DFT results

rock-salt lead monotelluride (Fm-3m) (at 2 GPa) was studied in PET-OMAD-S (machine-learned potential), where its mean atomic volume equals 32 Å³/atom. Experimentally, PbTe (Fm-3m) at ambient pressure has a volume of 29.18 Å³/atom (diffraction).